| Crystal | Symmetry | Theory | Remark | Result | experiment |
|---|---|---|---|---|---|
| monoclinic BaBr$_8$Ca$_2$Sn | P2/m, No. 10 | HSE06 | - | computed minimum direct band gap 3.94 eV; computed energy gap including spin-orbit interaction 3.83 eV; computed spin-orbit-corrected direct band-gap energy 3.85 eV | - |
| trigonal Br$_9$Cs$_3$GeSn$_2$ | P$\bar{3}$m1, No. 164 | HSE06 | - | computed minimum direct band gap 0.75 eV; computed energy gap including spin-orbit interaction 0.44 eV; computed spin-orbit-corrected direct band-gap energy 0.44 eV | - |
| monoclinic C$_{12}$H$_{16}$N$_2$O$_4$Se | C2, No. 5 | HSE06 | - | computed minimum direct band gap 5.16 eV; computed energy gap including spin-orbit interaction 5.16 eV | - |
| tetragonal BiKMg | P4/nmm, No. 129 | r²SCAN+rVV10 | - | computed minimum direct band gap 0.98 eV; computed energy gap including spin-orbit interaction 0.44 eV | band gap = 0.02 eV (single crystal, 5.2 K, scanning tunnelling spectroscopy) |
| cubic K$_2$O$_3$Sn$_2$ | - | HSE06 | - | computed minimum direct band gap 1.89 eV; computed energy gap including spin-orbit interaction 1.76 eV; computed spin-orbit-corrected direct band-gap energy 1.76 eV | - |
| monoclinic F$_8$SiSn$_2$ | C2/m, No. 12 | HSE06 | - | computed minimum direct band gap 5.34 eV; computed energy gap including spin-orbit interaction 5.31 eV; computed spin-orbit-corrected direct band-gap energy 5.31 eV | - |
| monoclinic PuRb$_2$SmTe$_4$ | P2/m, No. 10 | HSE06 | 4f levels left out | computed minimum direct band gap 1.92 eV | - |
| monoclinic BaCaGeSe$_4$ | P2$_1$/m, No. 11 | r²SCAN+rVV10 | - | computed minimum direct band gap 2.06 eV | - |
| monoclinic CrLi$_4$O$_6$Pt | C2, No. 5 | HSE06 | - | computed minimum direct band gap 1.95 eV; computed energy gap including spin-orbit interaction 1.78 eV | - |
| orthorhombic BaMnSe$_4$Sn | Fdd2, No. 43 | HSE06 | - | computed minimum direct band gap 2.61 eV; computed energy gap including spin-orbit interaction 2.54 eV | - |
| NiSiF6·6H2O | R-3, no. 148 | HSE06 | - | computed minimum direct band gap 6.79 eV | - |
| 2H-tungsten ditelluride | - | GW (G0W0 from r²SCAN) | - | computed minimum direct band gap 1.33 eV; spectral weight of the quasiparticle peak at the VBM 0.75; renormalisation factor Z at the conduction-band minimum 0.76; computed energy gap including spin-orbit interaction 1.04 eV; computed spin-orbit-corrected direct band-gap energy 1.08 eV | WTe2 (1T' monolayer, Pmn21): band gap = 0.06 eV (monolayer, film, doped, ARPES) |